Calculated properties

GaAlCO [P3m1], +1.2% uniaxial strain parallel to [0001]; MACE-MPA-0 (machine-learned potential) (remark: doubtful: it relaxed to a cell whose proportions differ from the given one's by over 8%; without LO-TO splitting); highest-frequency Γ mode without LO–TO splitting 648 cm-1
BaPbCu2O4 [Amm2]; MACE-MPA-0 (machine-learned potential) (remark: without LO-TO splitting); highest-frequency Γ mode without LO–TO splitting 547 cm-1
Ta2MoHg [Fm-3m]; DFT-LDA (remark: without LO-TO splitting); highest-frequency Γ mode without LO–TO splitting 188 cm-1
In2Ga2NAs3 [Pm]; DFT (PBEsol) (remark: without LO-TO splitting); highest-frequency Γ mode without LO–TO splitting 484 cm-1
CsCdI2Br [Pmmm], +2.4% uniaxial strain parallel to [010]; PET-MAD-S 1.6 (machine-learned potential) (remark: without LO-TO splitting); highest-frequency Γ mode without LO–TO splitting 124 cm-1
NiPd [P63/mmc]; DFT (PBE) (remark: without LO-TO splitting); highest-frequency Γ mode without LO–TO splitting 246 cm-1
rock salt PbTe [Fm-3m], +1.5% uniaxial strain parallel to [001]; PET-MAD-S 1.6 (machine-learned potential) (remark: without LO-TO splitting); highest-frequency Γ mode without LO–TO splitting 34 cm-1; vs experimental value: unstrained PbTe (Fm-3m): highest zone-centre phonon = 31.69 cm⁻¹ (300 K, zone-centre TO phonon)
Ca2TiTeO6 [C2/m]; SevenNet-l3i5 (machine-learned potential) (remark: without LO-TO splitting); highest-frequency Γ mode without LO–TO splitting 686 cm-1